First-principles data

Crystal, Symmetry, System, Method, Result, measured
MgZnO2, "P3m1, No. 156", uniaxial [11-20] strain of -2.4%, GW (G₀W₀@PBE), calculated lowest direct bandgap 3.217 eV, "MgZnO2 (alloy, P63mc): band gap 4.5 eV (film)"
CuPt-ordered InGaAs2, "R3m, No. 160", ε_biax = +4.5% in the (0001) plane, r2SCAN+D3(BJ), cell volume per atom 27.0 Å^3/atom, -